{"formula": "N2 O1 Ti2 Zr1", "sg": "No. 107", "case": "(100)-plane biaxial strain: +1.5%, cell clamped out of plane", "xc": "r2SCAN", "near-Fermi-level density of states (DOS, window half-width ≈ 0.2 eV) [states/eV per atom]": 0.488, "E(ε) − E(0) [meV per atom]": 7.993, "mean in-plane normal stress in the tension-positive convention [GPa]": 7.770}
{"formula": "Hf2 Se4 Te2 Zr1", "sg": "No. 156", "case": "under biaxial strain of +2% in the (0001) plane", "xc": "optB88-vdW", "near-Fermi-level density of states (DOS, window half-width ≈ 0.2 eV) [states/eV per atom]": 0.198}
{"formula": "alpha-nickel sulphide", "case": "under biaxial strain of +2.4% in the (11-20) plane", "xc": "PBE+D2", "near-Fermi-level density of states (DOS, window half-width ≈ 0.2 eV) [states/eV per atom]": 0.630, "E(ε) − E(0) [meV per atom]": 6.246, "mean in-plane normal stress in the tension-positive convention [GPa]": 3.365}
{"formula": "WC-type tantalum(IV) carbide", "xc": "PBE", "near-Fermi-level density of states (DOS, window half-width ≈ 0.2 eV) [states/eV per atom]": 0.837, "average Fermi velocity [10⁵ m/s]": 3.632}
{"formula": "Pt3 S1 Se5", "sg": "No. 156", "xc": "PBE+D3(BJ)", "near-Fermi-level density of states (DOS, window half-width ≈ 0.2 eV) [states/eV per atom]": 0.218}
{"formula": "C5 Hf4 Ta1", "sg": "No. 166", "case": "under biaxial strain of +2% in the (10-10) plane", "xc": "r2SCAN", "near-Fermi-level density of states (DOS, window half-width ≈ 0.2 eV) [states/eV per atom]": 0.181}
{"formula": "Pd1 Pt1 Te2", "sg": "No. 47", "xc": "PBEsol", "near-Fermi-level density of states (DOS, window half-width ≈ 0.2 eV) [states/eV per atom]": 0.181, "average Fermi velocity [10⁵ m/s]": 5.162}
{"formula": "Al2 Co1 La1", "sg": "No. 65", "case": "under biaxial strain of +3% in the (001) plane", "xc": "revTPSS", "near-Fermi-level density of states (DOS, window half-width ≈ 0.2 eV) [states/eV per atom]": 0.883}
{"formula": "Co1 Fe3 Mn3", "sg": "No. 8", "case": "under biaxial strain of +1% in the (100) plane", "xc": "PBE", "remark": "doubtful", "near-Fermi-level density of states (DOS, window half-width ≈ 0.2 eV) [states/eV per atom]": 1.549}
{"formula": "dinickel germanide (Ni2Ge)", "sg": "No. 194", "xc": "LAK", "near-Fermi-level density of states (DOS, window half-width ≈ 0.2 eV) [states/eV per atom]": 0.562}
{"formula": "ordered Mg0.2Cd0.8Ag", "sg": "No. 123", "case": "under biaxial strain of -3% in the (110) plane", "xc": "TPSS", "near-Fermi-level density of states (DOS, window half-width ≈ 0.2 eV) [states/eV per atom]": 0.244}
{"formula": "rhombohedral elemental antimony", "sg": "No. 166", "case": "at 6 gigapascals", "xc": "MS2", "remark": "doubtful", "near-Fermi-level density of states (DOS, window half-width ≈ 0.2 eV) [states/eV per atom]": 0.317}
{"formula": "Sb1 Se4 V1", "sg": "No. 187", "case": "under biaxial strain of +1% in the (11-20) plane", "xc": "PBE+D3(BJ)", "near-Fermi-level density of states (DOS, window half-width ≈ 0.2 eV) [states/eV per atom]": 0.402, "spin polarization near EF [%]": -18.61, "largest atomic spin magnetic moment [μ_B]": 0.960, "E(ε) − E(0) [meV per atom]": 0.976, "mean in-plane normal stress in the tension-positive convention [GPa]": 0.773}
{"formula": "Fe3 Ni4", "sg": "No. 12", "case": "under biaxial strain of -2% in the (100) plane", "xc": "PBE", "near-Fermi-level density of states (DOS, window half-width ≈ 0.2 eV) [states/eV per atom]": 0.959, "spin polarization near EF [%]": -64.47, "largest atomic spin magnetic moment [μ_B]": 2.633, "E(ε) − E(0) [meV per atom]": 8.514, "mean in-plane normal stress in the tension-positive convention [GPa]": -6.373}
{"formula": "HgGaO2", "sg": "P4mm", "xc": "LDA", "near-Fermi-level density of states (DOS, window half-width ≈ 0.2 eV) [states/eV per atom]": 0.372, "average Fermi velocity [10⁵ m/s]": 4.201}
{"formula": "L10 FePd", "sg": "P4/mmm", "case": "at 1.5 GPa", "xc": "SCAN", "near-Fermi-level density of states (DOS, window half-width ≈ 0.2 eV) [states/eV per atom]": 0.609, "average Fermi velocity [10⁵ m/s]": 5.102, "spin polarization near EF [%]": -59.19, "largest atomic spin magnetic moment [μ_B]": 3.222, "experiment": "FePd (P4/mmm) at ambient pressure: ordered moment 3.01 μB (for Fe, extrapolated from room temperature to 0 K, by neutron diffraction)"}
{"formula": "NaCl-type hafnium(IV) carbide", "xc": "PBEsol", "near-Fermi-level density of states (DOS, window half-width ≈ 0.2 eV) [states/eV per atom]": 0.144, "G_VRH [GPa]": 192.5, "aggregate Young's modulus Y (VRH) [GPa]": 461.6, "elastic constant C11 [GPa]": 554.6, "elastic constant C12 [GPa]": 106.3, "elastic constant C44 [GPa]": 173.8, "experiment": "shear modulus 179 GPa (rock salt), Young's modulus 410 GPa (reference value at or below room temperature), C11 500 GPa, C12 114 GPa (B1 NaCl, 298 K), C44 180 GPa"}
{"formula": "As2 Co1 Mn1 Na2", "sg": "No. 115", "case": "(110)-plane biaxial strain: +1.6%, cell clamped out of plane", "xc": "WC", "remark": "doubtful", "near-Fermi-level density of states (DOS, window half-width ≈ 0.2 eV) [states/eV per atom]": 0.622, "spin polarization near EF [%]": 24.62, "largest atomic spin magnetic moment [μ_B]": 2.814}
{"formula": "AlB2-type TaB2", "sg": "P6/mmm", "xc": "revTPSS", "near-Fermi-level density of states (DOS, window half-width ≈ 0.2 eV) [states/eV per atom]": 0.333, "average Fermi velocity [10⁵ m/s]": 8.771}
{"formula": "Mo1 Re1 S3 Se1", "sg": "No. 156", "xc": "LDA", "near-Fermi-level density of states (DOS, window half-width ≈ 0.2 eV) [states/eV per atom]": 0.589, "largest atomic spin magnetic moment [μ_B]": 0.000}
{"formula": "ZrRuC", "sg": "P-62m", "case": "+2.4% biaxial strain in the (11-20) plane", "xc": "r2SCAN", "near-Fermi-level density of states (DOS, window half-width ≈ 0.2 eV) [states/eV per atom]": 0.442}
{"formula": "A15 Mo3Pt", "sg": "Pm-3n", "xc": "PBE", "remark": "doubtful", "near-Fermi-level density of states (DOS, window half-width ≈ 0.2 eV) [states/eV per atom]": 0.945}
{"formula": "Co1 Ge1 Ni1 Si1", "sg": "No. 26", "case": "[100] axis strained uniaxially by -4.5%", "xc": "LDA", "near-Fermi-level density of states (DOS, window half-width ≈ 0.2 eV) [states/eV per atom]": 0.373, "E(ε) − E(0) [meV per atom]": 4.726, "uniaxial stress (tension positive) [GPa]": -2.692}
{"formula": "MnP-type nickel monosilicide", "case": "at 6 gigapascals", "xc": "PBE", "near-Fermi-level density of states (DOS, window half-width ≈ 0.2 eV) [states/eV per atom]": 0.244}